Calculated properties

| crystal | space group | case | method | remark | calculated band gap [eV] | experimental value |
|---|---|---|---|---|---|---|
| BiSn2Ni3Cu | Cm, monoclinic | under uniaxial strain of -1% in the [001] direction | PBEsol | - | 0.00 | - |
| BaSrAl8 | Cmmm | - | LDA | - | 0.00 | - |
| NbTi3O8 | P2/m | - | vdW-DF-cx | - | 0.00 | - |
| GaAl5Y2N8 | P4/mmm, tetragonal | - | HSE06+D3(BJ)-ATM | - | 3.11 | - |
| CdSnPbS3 | I4mm, tetragonal | - | RPBE | - | 0.00 | - |
| GeSi2N4 | P21/m | -0.5% biaxial strain in the (010) plane | GFN1-xTB (tight binding) | - | 3.82 | - |
| Ag2As2SnS6 | P-3 | - | PBE | - | 0.00 | - |
| Fe2YSi2 | I4/mmm, tetragonal | - | PBEsol | - | 0.00 | - |
| SnSrBr2I2 | R3m, rhombohedral | - | HSEsol | - | 2.67 | - |
| Zn4MgCaAs4 | P2/m, monoclinic | - | PBE | doubtful: the gap is so narrow that the bands may be crossed or inverted | 0.11 | - |
| LiKSO | P3m1, trigonal | - | LAK | - | 0.79 | - |
| 3C-silicon carbide | - | - | HSE06@PBE | - | 2.26 | band gap 2.39 eV (cubic, 300 K) |
| TiBrCl | P4/nmm, tetragonal | - | PBE | - | 0.87 | - |
| SbCoS3 | P4mm, tetragonal | - | rev-vdW-DF2 | - | 0.00 | - |
| GaAlP2S8 | C2, monoclinic | - | LDA | - | 1.70 | - |
| Nb2PdSe6 | - | atomically thin sheet | PBEsol | - | 0.00 | - |
| Hg6S5Se | P-3m1, trigonal | - | PBE | - | 0.00 | - |
| Ga3AlO6 | Cm | +1% uniaxial strain along [010] | HSE06@PBE | - | 4.49 | Al0.5Ga1.5O3 (alloy, monoclinic beta, C2/m): band gap 5.15 eV (film, XPS energy loss onset) |
| wurtzite beryllium telluride | - | (0001) in-plane biaxial strain of -1.5% | HSE06@PBE | doubtful: the step to a band edge, which was taken from another method's bands, may not hold here | 2.63 | unstrained BeTe (zinc blende, F-43m): band gap 2.8 eV (300 K, indirect, optical reflection) |
| TiHfCr2N4 | P2/m, monoclinic | sheared by +3.6% between the [100] and [010] axes | PBE | - | 0.00 | - |
| Ge2Si4C | Cm | -2% biaxial strain in the (010) plane | r2SCAN | - | 0.00 | - |
| gallium selenide | - | atomically thin sheet, strained -2% along both in-plane axes | r2SCAN | - | 2.83 | - |
| CdMgSe2 | I-42d, tetragonal | - | LDA | - | 1.60 | - |
| LaC2 | I4/mmm | on the lattice of YC2 | r2SCAN | - | 0.00 | unstrained LaC2 (phase not stated): band gap 0 eV (a metal, no gap) |